Calculated properties

With DFT (PBE), we obtain for a 2D sheet of InSe (indium(II) selenide) (-0.75% biaxial strain in its plane) a CBM depth below vacuum of 4.41 eV. Calculations on InAgO (Cmme) with DFT (PBEsol) yield a mean density of states in a window of roughly ±0.4 eV centred on EF of 0.134 states/eV per atom. With DFT (PBEsol), we obtain for a sheet of BiInSe2Te a theoretical band gap of 0.85 eV. With rSCAN, we obtain for CsCl-type PdIn a mean density of states in a window of roughly ±0.2 eV centred on EF of 0.337 states/eV per atom and a mean Fermi speed of 10.74 10⁵ m/s. Calculations on a 2D sheet of WPI (on the lattice of WPBr) with DFT (PBEsol) (remark: doubtful) yield an ionization potential (IP) of 5.81 eV. Calculations on Al₂CTe (R3m) (-3% uniaxial strain along [1-100]) with DFT (PBE) yield a V/N of 19.3 Å^3/atom. Calculations on Re₆SnGeC₂ (P4/mmm) with MS2 yield a mean density of states in a window of roughly ±0.2 eV centred on EF of 0.954 states/eV per atom. With HSE06 hybrid DFT, we obtain for rhombohedral BaTiO3 (R3m) a theoretical band gap of 4.02 eV. In the lab, BaTiO3 (perovskite) shows a band gap of 3.2 eV (approximate, undoped). With DFT (PBEsol), we obtain for TiVC₂ (R3̄m) a ρ of 5.468 g/cm^3, an average nearest-neighbor distance ⟨dNN⟩ of 2.093 Å, a cell length a of 2.974 Å, a lattice parameter c of 14.61 Å and a mean bond length between the Ti site and its 6 nearest neighbours of 2.130 Å. With HSE03, we obtain for ZrSn₃Se₅Te₃ (P3m1) a theoretical band gap of 0.00 eV. Calculations on CaC₂ (calcium dicarbide) (I4/mmm) with WC yield a theoretical band gap of 1.13 eV. Calculations on Ga₈Se₇S (P3m1) (+0.5% biaxial strain in the (0001) plane) with PBE+D3(BJ) yield a V/N of 24.2 Å^3/atom. With vdW-DF, we obtain for AlB₆As₇ (Fmm2) a mean density of states in a window of roughly ±0.4 eV centred on EF of 0.073 states/eV per atom. With DFT (PBE), we obtain for Sr₂MnFeO₆ (P4/mmm) (+2.25% shear strain between [110] and [001]) a net magnetization of 0.67 μ_B/atom. Calculations on TaWC₂ (P4/mmm) (+3.6% biaxial strain in the (100) plane, other dimensions held) with r2SCAN meta-GGA yield a mean density of states in a window of roughly ±0.2 eV centred on EF of 0.439 states/eV per atom, a mean Fermi speed of 7.698 10⁵ m/s and a ⟨σ∥⟩ (tension positive) of 25.29 GPa. Calculations on B1 scandium monoantimonide with DFT (PBE) yield a mean density of states in a window of roughly ±0.2 eV centred on EF of 0.183 states/eV per atom, a mean Fermi speed of 6.590 10⁵ m/s, a GH of 35.79 GPa, an E_VRH of 90.95 GPa, an elastic stiffness c11 of 151.3 GPa and an elastic stiffness c12 of 23.49 GPa. Calculations on antifluorite dilithium telluride (at 6 GPa) with CHGNet 0.3.0 (machine-learned potential) yield a V/N of 19.5 Å^3/atom. In the lab, Li2Te (Fm-3m) at ambient pressure shows a volume of 22.93 Å³/atom (diffraction). Calculations on PbGeCSi (R3m) with revPBE yield a V/N of 19.1 Å^3/atom. With DFT (PBEsol), we obtain for MnFe₂Co (Cmmm) (+3% biaxial strain in the (100) plane) a net magnetization of 1.87 μ_B/atom. With r2SCAN meta-GGA, we obtain for TiNb₂TaC₄ (P2/m) a cell length a of 5.435 Å, a lattice constant b of 3.143 Å, a lattice parameter c of 5.445 Å, a ρ of 8.754 g/cm^3, an average nearest-neighbor distance ⟨dNN⟩ of 2.210 Å and an angle between the a and c axes of the conventional cell of 109.4 deg. Calculations on Y₃Co₂Si₃ (Cmcm) with DFT (PBE) yield a max. atomic spin moment ms of 0.000 μB. Calculations on MgZnO₂ (P4/mmm) (+3% biaxial strain in the (001) plane) with PBE0@PBE yield a theoretical band gap of 3.86 eV. In the lab, Mg0.5Zn0.5O (alloy) shows a band gap of 4.5 eV (film). With DFT (PBE), we obtain for α-quartz GeO2 (P3221) (+2.4% biaxial strain in the (0001) plane) a total (electronic + ionic) dielectric constant of 6.3. Experiment gives unstrained GeO2 (phase not stated) a static permittivity of 7.44 (in the basal plane, 298 K, infrared). Calculations on ZrTi₃O₈ (P4̄m2) (-3.6% biaxial strain in the (110) plane, other dimensions held) with PET-OMAD-S (machine-learned potential) yield a strain energy Es of 39.74 meV per atom and a ⟨σ∥⟩ (tension positive) of -15.76 GPa.